Simulation summary

With HSE, we obtain for Mn2Os(CN)6 in P-31m a calculated direct band gap of 4.33 eV and a calculated E<sub>g</sub>^SOC of 4.14 eV.
With r²SCAN, we obtain for Li<sub>3</sub>TbAs<sub>2</sub> in P-3m1 (remark: 4f levels left out) a calculated direct band gap of 1.38 eV.
Calculations on RbNdS<sub>2</sub> in R-3m with HSE (remark: 4f levels left out) yield a calculated direct band gap of 3.62 eV.
With HSE, we obtain for Hg3RuO2F6 in P-3m1 a calculated direct band gap of 2.48 eV.
Calculations on Gd<sub>2</sub>(CN<sub>2</sub>)NI in Cmmm with HSE yield a calculated direct band gap of 2.63 eV and a calculated E<sub>g</sub>^SOC of 2.63 eV.
Calculations on C6H19N4O7P in P21 with HSE yield a calculated direct band gap of 6.83 eV and a calculated E<sub>g</sub>^SOC of 6.81 eV.
Calculations on Li<sub>2</sub>CaNiF<sub>6</sub> in R3 with HSE yield a calculated direct band gap of 6.60 eV.
With HSE, we obtain for KH<sub>2</sub>PO<sub>4</sub> in P2/c a calculated direct band gap of 6.79 eV and a calculated E<sub>g</sub>^SOC of 6.79 eV. Measurements on KH2PO4 (tetragonal paraelectric, I-42d) find a band gap of 7.6 eV.
With HSE, we obtain for C10H10N8 in P21/c a calculated direct band gap of 2.15 eV and a calculated E<sub>g</sub>^SOC of 2.12 eV.
Calculations on Sr2HfRuO6 in I4/m, #87 with HSE yield a calculated direct band gap of 0.93 eV.
With HSE, we obtain for Fr<sub>2</sub>SrTa<sub>2</sub>O<sub>7</sub> in I4/mmm a calculated direct band gap of 4.19 eV, a calculated E<sub>g</sub>^SOC of 3.51 eV and a calculated direct gap E<sub>g</sub>,dir with spin-orbit coupling included of 4.08 eV.
With r²SCAN, we obtain for Cs3(B12H12)I in R-3m a calculated direct band gap of 5.12 eV and a calculated E<sub>g</sub>^SOC of 4.86 eV.